- rhombohedral CsNa$_{2}$ScCl$_{6}$ (space group R3): HISS min. optical phonon freq. at Γ (imag. as negative) 31.68 cm⁻¹
- tetragonal CrSn$_{2}$ (space group I4/mmm): DFT-PBEsol (remark: doubtful: it relaxed to a cell whose proportions differ from the given one's by over 8%) mean density of states in a window of roughly ±0.4 eV centred on E$_{F}$ 0.614 states/eV per atom
- rock-salt CdO, +1.2% equibiaxial strain in (001): PET-OMat-S (machine-learned potential) V/N 13.8 A^3/atom [expt.: unstrained CdO (Fm-3m): volume = 12.94 Å³/atom (diffraction)]
- CdHg2Zn3Te6 (space group Pmm2): Stillinger-Weber (force field) min. optical phonon freq. at Γ (imag. as negative) 27.43 cm⁻¹
- orthorhombic Cd$_{2}$Hg$_{2}$STe$_{3}$ (space group Pmm2): DFT (r2SCAN) min. optical phonon freq. at Γ (imag. as negative) 17.55 cm⁻¹, orientation-averaged phonon thermal conductivity at 300 K 0.705 W m⁻¹ K⁻¹, mean phonon thermal conductivity κ$_{ph}$ at 300 K, excluding phonon-isotope scattering 0.707 W m⁻¹ K⁻¹
- monoclinic K$_{2}$ThCu$_{2}$S$_{4}$ (space group C2/m), +0.5% equibiaxial strain in (100): TM calculated minimum direct band gap 1.125 eV [expt.: unstrained K2ThCu2S4 (C2/m): band gap = 2.17 eV (optical measurement)]
- tetragonal TaV (space group P4/nmm), 4/4 SL: DFT-PBEsol bulk resistivity at room temperature 25.3 uOhm cm
- rhombohedral Ta$_{2}$RuAl$_{3}$ (space group R$\bar{3}$m): PET-OMAD-S (machine-learned potential) (remark: without LO-TO splitting) highest optical phonon frequency at Γ 536 cm⁻¹
- tetragonal Zr$_{2}$N (space group P4$_{2}$/mnm): rev-vdW-DF2 formation energy -1.43 eV per atom
- CuSn2GaO4 (space group C2/m): HSE12s polycrystalline transverse sound velocity 2.638 km/s, θ$_{D}$ from the mean sound velocity 359.6 K
- tetragonal CdS (space group P4$_{2}$/mnm), -3.6% axial strain along [110] at fixed cross-section: DFT (r2SCAN) (remark: without LO-TO splitting) highest optical phonon frequency at Γ 326 cm⁻¹ [expt.: CdS (F-43m): highest zone-centre phonon = 246 cm⁻¹ (film, 4.1 nm, 100 K, in situ resonant Raman)]
- trigonal Sn$_{3}$Ge$_{8}$C (space group P3m1): AM05 formation energy 0.35 eV per atom
- monoclinic GeSeTe (space group C2/m): rVV10 formation energy -0.06 eV per atom
- rhombohedral Cu$_{2}$HfBr$_{6}$ (space group R$\bar{3}$): DFT (r2SCAN) relative permittivity ε$_{r}$ (electronic contribution, averaged over directions) 4.632, long-wavelength index of refraction (isotropic average) 2.152
- rhombohedral RbN$_{3}$ (space group R$\bar{3}$m): SCAN0 calculated E$_{gap}$ 6.12 eV
- rhombohedral PdMnO$_{2}$ (space group R$\bar{3}$m): hybrid DFT (HSE06) (remark: doubtful: the run may have ended in a false, metastable or unconverged electronic or spin state) formation energy -1.21 eV per atom